Relaxed structures from a DFT study of H on As's site in GaAs (F-43m)

They can include metastable forms and reference structures, such as a clean host or a free molecule. Learned potentials proposed many of the starting structures, and made any amorphous part.

A periodic cell (As26Ga27H), relaxed in r2SCAN with forces of up to 0.26 eV/Å left:
54
Lattice="-8.502 0 8.502 0 8.502 8.502 -8.502 8.502 0" pbc="T T T"
Ga -2.829 5.66 2.837
Ga -5.675 8.435 2.832
Ga -0.165 2.984 2.903
As -4.239 4.231 4.243
As -9.917 9.882 4.244
As -7.07 7.037 4.271
Ga -5.664 11.297 5.636
Ga -2.818 2.865 5.682
Ga -5.64 5.652 5.664
Ga -8.472 8.475 5.661
As -7.149 4.26 7.016
As -9.945 7.085 7.042
As -4.243 7.072 7.082
As -12.761 9.884 7.068
As -7.085 9.912 7.076
As -9.893 12.767 7.095
Ga -5.755 2.835 8.373
Ga -8.515 5.691 8.457
Ga -11.332 8.484 8.502
Ga -5.667 8.493 8.486
Ga -8.488 11.335 8.503
Ga -11.281 14.221 8.507
Ga -16.693 8.903 8.684
As -9.96 4.26 9.835
As -12.727 7.054 9.915
As -7.099 7.081 9.891
As -9.92 9.913 9.902
As -4.26 9.922 9.897
As -12.807 12.702 9.869
As -7.08 12.77 9.905
As -9.805 15.705 9.888
H -15.174 9.13 10.349
Ga -5.679 5.654 11.286
Ga -8.504 8.5 11.32
Ga -2.833 8.489 11.287
Ga -11.376 11.309 11.305
Ga -5.677 11.34 11.312
Ga -8.516 14.188 11.32
As -9.909 7.073 12.741
As -12.768 9.873 12.722
As -7.088 9.921 12.727
As -9.955 12.747 12.694
As -15.575 12.752 12.742
As -12.758 15.571 12.696
Ga -5.666 8.48 14.121
Ga -8.569 11.316 14.117
Ga -11.353 14.156 14.122
Ga -8.487 5.73 14.214
Ga -11.333 8.495 14.157
As -12.77 12.748 15.538
As -9.899 9.878 15.579
As -15.562 15.673 15.638
Ga -11.36 11.299 16.922
Ga -14.156 14.178 16.974

A periodic cell (As26Ga27H), relaxed in r2SCAN with forces of up to 0.10 eV/Å left:
54
Lattice="-8.502 0 8.502 0 8.502 8.502 -8.502 8.502 0" pbc="T T T"
Ga -8.347 8.41 0.138
Ga -5.791 8.345 2.695
Ga -2.791 0.052 2.844
Ga -5.654 2.831 2.83
As -9.801 10.009 4.136
As -4.24 4.254 4.245
As -7.121 7.035 4.258
Ga -8.507 8.541 5.617
Ga -5.644 0.051 5.694
Ga -8.504 2.819 5.697
Ga -2.818 2.854 5.663
Ga -5.642 5.679 5.66
As -9.953 7.163 7.033
As -7.124 4.318 7.069
As -4.242 7.105 7.075
As -7.08 9.931 7.057
As -9.902 12.765 7.083
As -12.85 10.011 7.183
Ga -11.287 2.818 8.484
Ga -2.812 5.699 8.477
Ga -8.534 5.77 8.453
Ga -11.369 8.544 8.48
Ga -5.662 8.532 8.488
Ga -8.493 11.335 8.491
Ga -5.872 2.96 8.668
As -9.915 4.317 9.865
As -12.728 7.038 9.865
As -7.08 7.127 9.903
As -9.928 9.932 9.906
As -4.228 9.931 9.908
As -7.073 12.736 9.914
As -12.757 12.819 9.937
H -15.507 8.705 9.985
As -9.9 15.569 9.973
Ga -8.313 2.956 11.111
Ga -11.326 5.68 11.346
Ga -8.495 8.532 11.321
Ga -11.385 11.319 11.315
Ga -5.633 5.77 11.355
Ga -8.52 14.095 11.363
As -12.849 9.851 12.638
As -9.909 7.108 12.742
As -15.552 12.818 12.732
As -7.078 9.932 12.758
As -9.954 12.696 12.768
As -12.712 15.663 12.778
Ga -11.338 8.527 14.149
Ga -14.171 11.32 14.104
Ga -8.509 5.699 14.171
Ga -11.334 14.172 14.156
As -12.72 12.695 15.538
As -15.519 15.566 15.589
As -9.824 9.852 15.664
Ga -14.125 14.096 16.969

A periodic cell (As26Ga27H, charge -4), relaxed in r2SCAN:
54
Lattice="-8.502 0 8.502 0 8.502 8.502 -8.502 8.502 0" pbc="T T T"
As -4.268 4.29 4.224
As -7.119 7.1 4.238
As -9.895 9.92 4.196
Ga -2.787 2.853 5.586
Ga -5.739 5.678 5.664
Ga -8.583 8.434 5.656
As -12.682 9.919 6.991
As -7.073 4.175 7.131
As -9.937 7.004 7.126
As -4.263 7.107 7.052
As -7.129 9.906 7.051
As -9.913 12.803 7.058
Ga -11.256 2.809 8.504
Ga -14.152 5.715 8.469
Ga -2.801 5.752 8.518
Ga -11.398 8.432 8.507
Ga -5.692 8.505 8.488
Ga -14.059 11.286 8.483
Ga -8.527 11.346 8.489
Ga -8.544 5.55 8.562
Ga -16.615 8.864 9.029
H -14.441 10.13 9.527
As -7.104 7.054 9.916
As -9.959 9.905 9.906
As -4.251 9.901 9.93
As -12.716 12.784 9.898
As -7.114 12.784 9.917
As -9.887 15.644 9.935
As -9.856 4.127 10.04
As -12.869 7.169 9.975
Ga -14.765 8.873 10.951
Ga -16.654 10.85 11.033
Ga -11.354 5.699 11.225
Ga -8.541 8.478 11.343
Ga -5.691 11.341 11.326
Ga -11.43 11.275 11.372
Ga -14.21 14.095 11.354
Ga -8.576 14.168 11.394
Ga -11.347 16.951 11.38
As -12.927 9.797 12.626
As -15.684 12.674 12.673
As -9.967 7.086 12.764
As -7.096 9.897 12.764
As -9.943 12.659 12.786
As -12.782 15.521 12.766
Ga -11.363 8.64 14.14
Ga -14.186 11.325 14.079
Ga -16.92 14.218 14.149
Ga -11.368 14.089 14.2
Ga -14.187 16.945 14.197
Ga -8.553 11.242 14.263
As -12.784 12.668 15.611
As -9.838 9.763 15.727
As -15.64 15.667 15.662

A periodic cell (As26Ga27H, charge -1, atomic moments summing to 0.6 μB), relaxed in r2SCAN with forces of up to 0.13 eV/Å left:
54
Lattice="-8.502 0 8.502 0 8.502 8.502 -8.502 8.502 0" pbc="T T T"
Ga -5.769 8.413 2.73
Ga -11.286 8.535 2.831
As -9.772 9.99 4.106
As -4.233 4.233 4.249
As -7.084 7.022 4.273
Ga -8.498 8.521 5.607
Ga -5.646 5.646 5.682
Ga -14.161 8.534 5.704
Ga -11.311 11.331 5.663
As -9.954 7.152 7.033
As -7.119 4.273 7.086
As -4.244 7.098 7.07
As -7.083 9.929 7.054
As -9.904 12.761 7.08
As -12.871 9.992 7.207
Ga -8.543 5.736 8.446
Ga -2.811 5.703 8.489
Ga -11.377 8.522 8.492
Ga -5.665 8.523 8.484
Ga -8.494 11.334 8.494
Ga -16.793 8.632 8.706
Ga -5.974 2.872 8.76
As -9.896 4.271 9.867
As -12.717 7.035 9.909
As -7.089 7.111 9.896
As -9.933 9.928 9.908
As -4.231 9.929 9.901
As -7.076 12.749 9.912
As -12.78 12.798 9.913
As -9.883 15.604 9.932
H -15.418 8.778 10.07
Ga -8.181 2.853 10.966
Ga -11.301 5.647 11.338
Ga -8.5 8.521 11.323
Ga -11.391 11.335 11.309
Ga -5.661 11.33 11.324
Ga -8.521 14.142 11.347
Ga -5.64 5.742 11.352
As -9.918 7.101 12.745
As -12.835 9.867 12.652
As -9.952 12.723 12.746
As -15.577 12.798 12.709
As -7.084 9.931 12.757
As -12.726 15.659 12.767
Ga -11.353 8.546 14.138
Ga -14.181 11.338 14.098
Ga -11.347 14.174 14.15
Ga -8.493 5.707 14.176
Ga -8.532 11.327 14.186
As -12.749 12.724 15.542
As -9.869 9.858 15.623
As -15.559 15.607 15.615
Ga -11.304 11.331 16.959
Ga -14.141 14.147 16.975
